Simulation summary

Within DFT-HSE06, As substituting for Se in Mg2CdHgSe4 [I-42m] (1 in 16) is found to have a calculated max. energy gap near EF of 1.494 eV and a calculated energy separation between the highest filled and lowest empty states of 0.000 eV.
Measurements on undoped Al2Fe3Si3 (P-1) find a band gap of 0.18 eV (polycrystal, Arrhenius plot of resistivity). A Ga dopant on an Al site (Ga_Al) (15-fold site) in triclinic Al2Fe3Si3 [P-1] (1 out of 8) was studied in RS-DDH, where its calculated max. energy gap near EF equals 0.601 eV and its calculated energy separation between the highest filled and lowest empty states equals 0.601 eV.
Within DFT-HSE06, a thin film exposing the (100) face of NbPt (~9 Å thick, outermost Nb replaced by V) is found to have a calculated band gap of 0.00 eV.
Within DFT-r2SCAN, the (1 1 0) facet of tetragonal AgAuSc [I4mm] (5.0 Å thin film) is found to have a DOS within ~0.2 eV of EF of 0.845 states/eV per atom.
orthorhombic AuGa2La [Cmcm] was studied in PET-OMat-S (machine-learned potential), where its average volume per atom equals 21.4 Å^3/atom.
Within TPSS, a neutral La vacancy (V_La) in rhombohedral La2O6RuSr [R-3] (30 atoms per supercell) is found to have a net spin magnetisation per cell of 9 Bohr magnetons and a maximum atom-resolved spin moment of 1.981 Bohr magnetons.
monoclinic Cu2La3Ni7 [C2/m] was studied in DFT-r2SCAN, where its DOS within ~0.4 eV of EF equals 0.643 states/eV per atom.
tetragonal CaCo2Sn2 [I4/mmm] was studied in DFT-PBEsol, where its DOS within ~0.2 eV of EF equals 0.609 states/eV per atom.
Within r2SCAN+SOC, ScAu2AgGa2 [P-3m1] is found to have a DOS within ~0.2 eV of EF of 0.447 states/eV per atom.
monoclinic manganese carbonate [P2/c] was studied in PBEsol+DMFT (remark: not the ground state), where its largest paramagnetic-state d-shell local moment at long times equals 4.868 Bohr magnetons and its largest instantaneous d-shell moment m_inst equals 4.881 Bohr magnetons.
monoclinic C6Nb5Ti [C2/m] was studied in DFT-PBEsol, where its DOS within ~0.4 eV of EF equals 0.346 states/eV per atom, its Hill shear modulus equals 214.1 GPa, its VRH-averaged elastic modulus E equals 522.8 GPa, its ν_VRH equals 0.221, its longitudinal wave velocity of the polycrystalline aggregate equals 8.950 km/s and its transverse acoustic velocity vT in polycrystalline form equals 5.357 km/s.
Within CHGNet 0.3.0 (machine-learned potential), the (1 0 0) facet of tetragonal Ba2F2Fe2OSe2 [I4/mmm] (8.2 Å thin film) is found to have a γ_surf of 0.37 J/m^2.
When NbS2 (P63/mmc) is measured, a = 3.33, c = 11.95 Å (X-ray diffraction). Within r2SCAN+rVV10, 2H-niobium disulfide is found to have an a-axis length of 3.338 Å and a cell length c of 12.04 Å.
The (10-10) facet of hexagonal AgCePb [P63mc] (4.2 Å thin film) was studied in SCAN+rVV10, where its DOS within ~0.2 eV of EF equals 0.954 states/eV per atom, its DOS spin polarization near EF equals 10.08 % and its maximum atom-resolved spin moment equals 1.189 Bohr magnetons.
Within DFT-PBEsol, the (0 0 1) facet of monoclinic CuNiZr2 [P21/m] (17.8 Å thin film) is found to have a DOS within ~0.2 eV of EF of 0.981 states/eV per atom.
A Se dopant on an Al site (Se_Al) in B3 aluminum phosphide (1 out of 27) was studied in DFT (LDA), where its calculated energy separation between the highest filled and lowest empty states equals 0.000 eV.
Neutral H at an interstitial site (H_i) in orthorhombic La3O12Ti4 [Amm2] (38-site supercell, all Δμ = 0 relative to the elemental phases) was studied in DFT-PBEsol, where its ΔEf equals 0.31 eV.
Within r2SCAN+SOC, the (0 0 1) facet of tetragonal Ir4Mn [I4/m] (3.8 Å thin film) (remark: not the ground state) is found to have a work function Φ of 5.08 eV.
The (10-11) surface of WRh3 [P63/mmc] (9.6 Å film) was studied in DFT-PBEsol, where its calculated band gap equals 0.00 eV.
Within r2SCAN+rVV10, a neutral Fe-on-Al antisite defect (Fe_Al) (site 2 of 2) in rhombohedral Al2FeLaO6 [R3] (40 atoms per supercell) (remark: not the ground state) is found to have a net spin magnetisation per cell of 25 Bohr magnetons and a maximum atom-resolved spin moment of 4.016 Bohr magnetons.
hexagonal C8La [P6/mmm] was studied in DFT-HSE06, where its enthalpy of formation equals -0.11 eV per atom.
Within SOGGA, the (0 0 1) facet of orthorhombic Ge6Ta2Ti [C222] (20.2 Å thin film) (remark: doubtful: it includes the strain energy of another functional's geometry) is found to have a γ_surf of 2.32 J/m^2.
A Zr dopant on a Bi site (Zr_Bi) (site 2 of 2) in triclinic Bi4O11V2 [P-1] (1 out of 8) was studied in r2SCAN+rVV10 (remark: doubtful), where its calculated max. energy gap near EF equals 2.014 eV.
monoclinic AsCs2P2 [C2/m] was studied in DFT-HSE06, where its enthalpy of formation equals -0.49 eV per atom.